With EAM (force field), we obtain for Ta2W9Mo (P-3m1, No. 164) (under biaxial strain of -1.6% in the (11-20) plane) an atomic volume of 16 Å3/atom. Calculations on Ti2CoPd2Si4 (P-3m1) (-0.8% uniaxial strain along [11-20]) with r²SCAN+rVV10 yield an atomic volume of 15 Å3/atom. Calculations on Ni7Ag (Fmm2, No. 42) with DFT (PBEsol) yield an atomic volume of 11 Å3/atom. With r²SCAN+D3(BJ), we obtain for Pt3ZrTeSe7 (P3m1, No. 156) (uniaxial [11-20] strain of +3%) an atomic volume of 23 Å3/atom. Calculations on CrBi4Te7 (C2/m) (+1.6% biaxial strain in the (010) plane) with r2SCAN meta-GGA yield an atomic volume of 35 Å3/atom. With PET-OMat-S (machine-learned potential), we obtain for Ag3Cu5 (P2/m, No. 10) (under biaxial strain of +3% in the (001) plane) an atomic volume of 14 Å3/atom. Calculations on In2GaBP4 (Aem2, No. 39) with r2SCAN meta-GGA yield an atomic volume of 20 Å3/atom. With r2SCAN meta-GGA, we obtain for Ti6IrBi (Pm-3, No. 200) (under 6 GPa) an atomic volume of 16 Å3/atom. Calculations on ZnTaNi2 (P4/mmm, No. 123) with r2SCAN meta-GGA yield an atomic volume of 13 Å3/atom. Calculations on Sr12Ag2AlIn (Cmmm, No. 65) with MACE-MPA-0 (machine-learned potential) yield an atomic volume of 43 Å3/atom. With PET-OMat-S (machine-learned potential), we obtain for YbLa2O4I (P4/mmm) an atomic volume of 20 Å3/atom. With DFT-LDA, we obtain for Mn3Ge (P63/mmc, No. 194) an atomic volume of 11 Å3/atom. With r2SCAN meta-GGA, we obtain for SnSi5 (P-3m1, No. 164) an atomic volume of 22 Å3/atom. Calculations on Nb6WPd (I4/mmm, No. 139) with AM05 yield an atomic volume of 17 Å3/atom. Calculations on SiGe (P-6m2, No. 187) (under biaxial strain of +1.5% in the (10-10) plane) with PET-MAD-S 1.6 (machine-learned potential) yield an atomic volume of 22 Å3/atom. With r²SCAN+rVV10, we obtain for NbMo3Se2Te6 (P3m1, No. 156) an atomic volume of 25 Å3/atom. Calculations on AgSbO2 (R-3m) with MS0 yield an atomic volume of 16 Å3/atom. Calculations on Cu2HgGeTe4 (Fmm2, No. 42) with DFT (PBEsol) yield an atomic volume of 28 Å3/atom. With SCAN+rVV10, we obtain for Bi2In2Sb2Te9 (C2/m, No. 12) an atomic volume of 33 Å3/atom. Calculations on ScNbO4 (Cmmm) (+1.6% uniaxial strain along [100]) with r2SCAN meta-GGA yield an atomic volume of 12 Å3/atom. Calculations on IGZO (InGaZnO4) (R3m, No. 160) with DFT (PBEsol) yield an atomic volume of 12 Å3/atom. Calculations on γ′-trinickel aluminide (uniaxial [111] strain of +1.6%) with DFT (PBEsol) yield an atomic volume of 11 Å3/atom. With DFT-LDA, we obtain for CsKGe2P2 (P3m1, No. 156) an atomic volume of 25 Å3/atom. Calculations on Cu4Sb6N12O (I-43m, No. 217) with r2SCAN meta-GGA yield an atomic volume of 15 Å3/atom. With r2SCAN meta-GGA, we obtain for Ru2CoNiSi4 (Cmmm, No. 65) (under biaxial strain of +1% in the (010) plane) an atomic volume of 12 Å3/atom. Calculations on In8As3Sb5 (C222, No. 21) with DFT (PBEsol) yield an atomic volume of 25 Å3/atom. With HSE06 hybrid DFT, we obtain for A15 V3Ge (Pm-3n) an atomic volume of 13 Å3/atom. Experiment gives it a volume of 13.65 Å³/atom (diffraction). With PET-OMAD-S (machine-learned potential), we obtain for Sc2TaCo (Imm2) (+1% biaxial strain in the (010) plane) an atomic volume of 18 Å3/atom. Calculations on trinickel tetraselenide (Ni3Se4) (Fd-3m, No. 227) (under biaxial strain of +1% in the (001) plane) with r2SCAN meta-GGA yield an atomic volume of 18 Å3/atom. Measurements on unstrained Ni3Se4 (C2/m) find a volume of 16.79 Å³/atom (diffraction). Calculations on Pd9SnPb2 (P-3m1, No. 164) with r2SCAN meta-GGA yield an atomic volume of 17 Å3/atom. Calculations on Ca4Bi3SbO14 (C2/m, No. 12) with r2SCAN meta-GGA yield an atomic volume of 14 Å3/atom. With MACE-MPA-0 (machine-learned potential), we obtain for YCo3 (R-3m) (+1.6% uniaxial strain along [0001]) an atomic volume of 15 Å3/atom. Measurements on unstrained YCo3 (R-3m) find a volume of 14.77 Å³/atom (diffraction).